Computed values

crystal & symmetry & case & method & volume [Å3/atom] & expt. \\
\hline
minium (lead(II,IV) oxide) & - & -3.6% uniaxial deformation along [110] & PBEsol & 18 & unstrained Pb3O4 (P42/mbc): volume 18.20 Å³/atom (293 K, diffraction) \\
CdMgTe$_2$ & Pmn2$_1$, no. 31 & - & r2SCAN & 34 & - \\